Simulation summary

Compound & Space group & Case & Method & EA [eV] & experiment \\
\hline
AgAlSSe & Cc & (010) facet, 4.1 Å film & HSE06 & 3.23 & - \\
orthorhombic germanium(II) sulfide & Pnma & ultrathin sheet, 1 layer & rev-vdW-DF2 & 3.52 & GeS (Pnma): electron affinity 4.11 eV (photoemission ionisation energy minus band gap) \\